Computed values

In experiments on LaPd3 (Pm-3m), the volume is 18.85 Å³/atom (diffraction). revPBE+D3 predicts that L12 LaPd₃ has a cell volume per atom of 18 Å³ per atom.

When GaN (P63mc) is measured, the volume is 11.52 Å³/atom (diffraction). BEEF-vdW gives zinc-blende GaN (F-43m) a cell volume per atom of 12 Å³ per atom.

Measurements on Se (P3221) find a volume of 26.10 Å³/atom (diffraction). PBE+D3 predicts that trigonal Se (P3221) has a cell volume per atom of 24 Å³ per atom.

DFT-r2SCAN gives epsilon-FeSi (P213) a cell volume per atom of 11 Å³ per atom.